compound  symmetry  case  theory  remark  result  lab value
ZnTa2N4  Fd-3m, #227  -  DFT (r2SCAN)  -  hole effective mass (harmonic mean over directions) 0.327 m0  -
Zr4AgCu  Cmmm, #65  -  DFT (PBEsol)  -  incompressibility 116 GPa  -
Ga2AlAsSeS2  Cm, #8  -  PBE0-1/3  -  atomic volume 23.0 Å³/atom  -
Ti4PdHg  P4/mmm  on the lattice of Zr4PdHg  SevenNet-l3i5 (machine-learned potential)  without LO-TO splitting  top zone-centre optical mode 212 cm-1  -
Ba10CaLa  I4/mmm  -  DFT (r2SCAN)  -  heat of formation 0.06 eV/atom  -
YN  P63/mmc  -  DFT (PBEsol)  -  lowest optical phonon frequency at Γ (imaginary shown as negative) 120.3 cm-1  -
Nb2VMo  C2, #5  -  PET-OMAD-S (machine-learned potential)  -  atomic volume 15.8 Å³/atom  -
WMoSiGe3  Amm2, #38  -  SCAN  -  heat of formation -0.12 eV/atom  -
La5YAu4Cd2  I4mm, #107  -  DFT (r2SCAN)  -  atomic volume 27.3 Å³/atom  -
K2CdSnS4  C2  -  r²SCAN+D3(BJ)  -  lowest optical phonon frequency at Γ (imaginary shown as negative) 62.05 cm-1; relative permittivity ε_r (electronic contribution, averaged over directions) 4.289; mean long-wavelength refractive index 2.071  -
β-arsenic tritelluride  R-3m, #166  (0001) plane strained biaxially by -1.6%  rVV10  -  atomic volume 29.1 Å³/atom  unstrained As2Te3 (C2/m): volume 28.45 Å³/atom (diffraction)
W2MoNi  P4/mmm, #123  -  WC  -  heat of formation 0.14 eV/atom  -